DFT results

compound  symmetry  case  method  volume [Å³/atom]  experiment
Sn3Si2C3  Pm  -  PBEsol  16.9  -
LiBiGe2P4  I-4  -  PET-OMat-S (machine-learned potential)  23.3  -
Ge3Sn2C3  P3m1  -  PBE  17.0  -
Ti2CoPtSi2  P2_1/m  ε_[100] = +2.4%, uniaxial  SevenNet-0 (machine-learned potential)  14.1  -
Pt3Ir5Si4  P3m1  -  PBEsol  14.4  -
Ge2Sb2S5  Cm  -  r2SCAN  24.0  -
Nb2CN  R-3m  ε_[0001] = +0.8%, uniaxial  PET-MAD-S 1.6 (machine-learned potential)  11.2  -
K2La2SiC3O12  Pm  (001) biaxial strain, ε = +0.75%  PBEsol  14.0  -
ZrS2  P4_2/nmc  -  PW91  20.8  -
Ba3TaTi2O9  P4/mmm  pressurized to 9 GPa  r2SCAN  12.6  -
SnHgSeTe  Pmm2  ε_[010] = +1.5%, uniaxial  PBEsol  27.3  -
BeIBr  Ima2  (001) biaxial strain, ε = -3.6%  PBE+D3(BJ)  29.1  -
HfGeO4  P4/mmm  -  PBE  10.3  HfGeO4 (I41/a): volume 10.34 Å³/atom (diffraction)
Sn2Sb2Se5  Cm  ε_[100] = -3%, uniaxial  r2SCAN  28.3  -
Ca2Cd6SiGe  P4mm  ε_[001] = -1.6%, uniaxial  PBEsol  22.9  -
Cd4As2S  P3m1  -  PBEsol  28.6  -
HfTa2Si6  C222  -  PET-OMat-S (machine-learned potential)  15.2  -
Au2CuInSn4  P2/m  ε_[100] = +0.75%, uniaxial  PBEsol  23.0  -
MnCo3  Pm-3m  -  r2SCAN  11.7  -
LaAlO3  P3m1  -  LDA  12.6  LaAlO3 (Pm-3m): volume 11.11 Å³/atom (diffraction)
HfWV2Si4  Pm  -  PET-OMat-S (machine-learned potential)  14.6  -
RbVCl3  P6_3/mmc  -  MACE-MPA-0 (machine-learned potential)  26.7  volume 25.77 Å³/atom (diffraction)
w-InN  -  (11-20) biaxial strain, ε = +0.5%  PBEsol  15.6  unstrained InN (P63mc): volume 15.39 Å³/atom (diffraction)
Rb2CaV4O12  I-4  -  PBE+U  18.9  -
PbMoO3  Pm-3m  pressurized to 20 GPa  SCAN  11.7  -
CdTeMoO6  P-42_1m  (001) biaxial strain, ε = -1%  PBE+D3(BJ)  14.0  unstrained CdTeMoO6 (P-421m): volume 14.07 Å³/atom (293 K, diffraction)
Pb2AlNbO6  P4/mmm  +2% uniaxial strain along [110]  PBE  12.7  -
Li2TiWO6  P4/m  -  PET-MAD-S 1.6 (machine-learned potential)  10.6  -
ZrTiO4  I-4m2  ε_[110] = +1%, uniaxial  PBEsol  12.8  -
ScB4N5  R3m  -  MACE-MPA-0 (machine-learned potential)  7.4  -
Be2DyGd  Pbcm  -  PBE+U  19.4  -
Cu2ZnSnS4  I-42m  ε_[001] = +1.6%, uniaxial  r2SCAN  19.9  unstrained Cu2ZnSnS4 (I-4): volume 20.02 Å³/atom (293 K, diffraction)